Calculations on trigonal ScGeTe3 in P-31m with rVV10 (remark: doubtful: the gap is so narrow that the bands may be inverted) yield a direction-averaged hole mass mh (harmonic mean) of 0.246 m_0. With SOGGA, we obtain for PoO2 in Fm-3m (+2% biaxial strain in the (001) plane) an average volume per atom of 13.7 Å³/atom. As measured, unstrained PoO2 (Fm-3m) has a volume of 15.33 Å³/atom (diffraction). With GGA-PBEsol, we obtain for Cs2TlInCl4 in P2/m a mean electronic dielectric constant ε∞ of 3.374 and a mean long-wavelength refractive index of 1.837. With r2SCAN+rVV10, we obtain for orthorhombic TiAg2Li2S4 in C222 (remark: doubtful: it includes the strain energy of another functional's geometry) an E_form of -0.93 eV per atom. With rVV10, we obtain for VFe4 in I4/mmm (remark: doubtful) a total magnetic moment per atom of 1.52 μB/atom. With r²SCAN, we obtain for cubic barium aluminum tantalate in Fm-3m (ε = +1.5% along [001], all other strain components zero) a calculated energy band gap of 4.02 eV. Calculations on tetragonal TiRb2BrCl5 in I4mm with r²SCAN yield an average volume per atom of 28.8 Å³/atom. Calculations on cubic Fe3Ge in Fm-3m with N12 yield an average volume per atom of 11.1 Å³/atom. Measurements on Fe3Ge (P63/mmc) find a volume of 12.21 Å³/atom (diffraction). Calculations on hexagonal PdNbGe in P-6m2 with HSE (remark: doubtful: it includes the strain energy of another functional's geometry) yield an E_form of -0.51 eV per atom. With r²SCAN, we obtain for Ag2MgSnS3Se in Cm a calculated energy band gap of 0.81 eV. Calculations on rhombohedral silver bismuth ditelluride in R-3m with PET-OMAD-S (machine-learned potential) yield an average volume per atom of 28.2 Å³/atom. In experiments on AgBiTe2 (P-3m1), the volume is 29.89 Å³/atom (diffraction). Calculations on cubic CuCdSi in F-43m with r2SCAN+D3(BJ) yield an average DOS within approximately ±0.2 eV of the Fermi level of 0.319 states/eV per atom and an average electron speed at the Fermi level of 10.54 10⁵ m/s.